ZrTi$_2$Si$_3$ in I4/mmm by SevenNet-l3i5 (machine-learned potential) (remark: without LO-TO splitting) => highest phonon wavenumber at q = 0 (without LO–TO splitting) 421 1/cm
VMoF$_6$ in R-3 by PET-OMat-S (machine-learned potential) (remark: without LO-TO splitting) => highest phonon wavenumber at q = 0 (without LO–TO splitting) 589 1/cm
ordered Sc$_{0.75}$In$_{0.25}$N in Pm-3m, biaxially strained by -1% in the (001) plane by DFT (PBEsol) (remark: without LO-TO splitting) => highest phonon wavenumber at q = 0 (without LO–TO splitting) 553 1/cm
FePtAl2 in P4/mmm by EAM (force field) (remark: without LO-TO splitting) => highest phonon wavenumber at q = 0 (without LO–TO splitting) 307 1/cm
YGaCl6 in R-3 by DFT (PBEsol) (remark: without LO-TO splitting) => highest phonon wavenumber at q = 0 (without LO–TO splitting) 320 1/cm
MnFe3PtCo in Pmm2 by PET-OMat-S (machine-learned potential) (remark: without LO-TO splitting) => highest phonon wavenumber at q = 0 (without LO–TO splitting) 245 1/cm
Al$_4$GeSb$_2$Se in I-42m by DFT (PBEsol) (remark: without LO-TO splitting) => highest phonon wavenumber at q = 0 (without LO–TO splitting) 351 1/cm
Pb5Se5O in C2/m by MACE-MPA-0 (machine-learned potential) (remark: without LO-TO splitting) => highest phonon wavenumber at q = 0 (without LO–TO splitting) 293 1/cm
NiAl$_2$ in Fm-3m by PET-OMat-S (machine-learned potential) (remark: without LO-TO splitting) => highest phonon wavenumber at q = 0 (without LO–TO splitting) 298 1/cm
ordered Mg$_{0.5}$Zn$_{0.5}$MoO$_4$ in P2 by CHGNet 0.3.0 (machine-learned potential) (remark: without LO-TO splitting) => highest phonon wavenumber at q = 0 (without LO–TO splitting) 789 1/cm
C$_8$H$_{18}$N$_2$O$_4$ in C2/m, external pressure of 1 GPa by HSE06+D3(BJ) (remark: without LO-TO splitting) => highest phonon wavenumber at q = 0 (without LO–TO splitting) 3179 1/cm
Ti2CoPd in P4/mmm by DFT (PBEsol) (remark: without LO-TO splitting) => highest phonon wavenumber at q = 0 (without LO–TO splitting) 278 1/cm
PbTe (lead monotelluride) in P6$_3$/mmc by DFT (PBEsol) (remark: without LO-TO splitting) => highest phonon wavenumber at q = 0 (without LO–TO splitting) 106 1/cm [expt.: PbTe (Fm-3m): highest zone-centre phonon = 31.69 cm⁻¹ (300 K, zone-centre TO phonon)]
ordered CaZnGe$_{0.5}$Sn$_{0.5}$ in P-6m2 by PET-OMat-S (machine-learned potential) (remark: without LO-TO splitting) => highest phonon wavenumber at q = 0 (without LO–TO splitting) 219 1/cm
Co₁₂Mo₂WTi in P6̄m2, No. 187 by PET-OMat-S (machine-learned potential) (remark: without LO-TO splitting) => highest phonon wavenumber at q = 0 (without LO–TO splitting) 292 1/cm
Ta$_3$Nb$_2$CN$_4$ in P3m1 by PET-OMat-S (machine-learned potential) (remark: without LO-TO splitting) => highest phonon wavenumber at q = 0 (without LO–TO splitting) 667 1/cm